Calculated properties

At the EV93 level, a Zn_i (q = 0) center in Mg2Zn4S3Se3 [Pm] (simulation box of 24 atoms) shows a calculated largest energy gap near the Fermi level of 0.971 eV and a calculated highest occupied to lowest unoccupied eigenvalue gap of 0.710 eV. At the OFR2 level, Pb4S3Te [Cm] shows a calculated largest energy gap near the Fermi level of 0.469 eV and a calculated highest occupied to lowest unoccupied eigenvalue gap of 0.469 eV. At the HISS level, Pb3O4 [Pbam] shows a calculated largest energy gap near the Fermi level of 2.446 eV and a calculated highest occupied to lowest unoccupied eigenvalue gap of 2.446 eV. In experiments on Pb3O4 (red lead, P42/mbc), the band gap is 2.25 eV. At the PBEsol level, a Ge_C center (5-fold site) in rhombohedral Al4C3 (1/27 substitution) shows a calculated largest energy gap near the Fermi level of 0.449 eV and a calculated highest occupied to lowest unoccupied eigenvalue gap of 0.449 eV. When undoped Al4C3 (R-3m) is measured, the band gap is 2.3 eV (single crystal, optical absorption). At the r2SCAN+D3(BJ) level, Cd substituting for Cu in CuAl2Se3I [Cm] (25% Cd) shows a calculated largest energy gap near the Fermi level of 1.444 eV and a calculated highest occupied to lowest unoccupied eigenvalue gap of 0.000 eV. At the OFR2 level, a neutral In vacancy in InGaB2N4 [I-42m] (32-atom cell) shows a calculated largest energy gap near the Fermi level of 0.712 eV and a calculated highest occupied to lowest unoccupied eigenvalue gap of 0.000 eV. According to HSE06, a Zn_Al center in CuAlSSe [I212121] (25% Zn-doped) has a calculated largest energy gap near the Fermi level of 2.489 eV and a calculated highest occupied to lowest unoccupied eigenvalue gap of 0.000 eV. According to vdW-DF, Rb substituting for Cs in Cs2PtSSe [Imm2] (12.5% Rb) has a calculated largest energy gap near the Fermi level of 1.178 eV and a calculated highest occupied to lowest unoccupied eigenvalue gap of 1.178 eV. At the HSE06 level, Ta substituting for Ti in karrooite (MgTi2O5) [Cmcm] (1 in 12) (remark: doubtful: a hybrid seldom loses a moment, so this one has probably kept a false state from its start) shows a calculated largest energy gap near the Fermi level of 4.442 eV, a calculated highest occupied to lowest unoccupied eigenvalue gap of 0.000 eV, a total spin moment per cell of 0.000 Bohr magnetons and a largest on-site spin moment of 0.000 Bohr magnetons. When undoped MgTi2O5 (Cmcm) is measured, the band gap is 3.6 eV (298 K). At the B3LYP level, Te substituting for S in Cu2CdSiSSe3 [Cm] (1 in 4) shows a calculated largest energy gap near the Fermi level of 1.764 eV and a calculated highest occupied to lowest unoccupied eigenvalue gap of 1.764 eV. According to r2SCAN, a Vac_Te (q = 0) center (4-fold site) in NbCoTe2 [P3m1] (simulation box of 36 atoms) has a calculated largest energy gap near the Fermi level of 0.578 eV and a calculated highest occupied to lowest unoccupied eigenvalue gap of 0.578 eV. At the HSE06 level, a Ga_Ge center in Ge2SiN4 [I41/amd] (1/8 substitution) (remark: doubtful) shows a calculated largest energy gap near the Fermi level of 2.046 eV and a total spin moment per cell of 0.989 Bohr magnetons.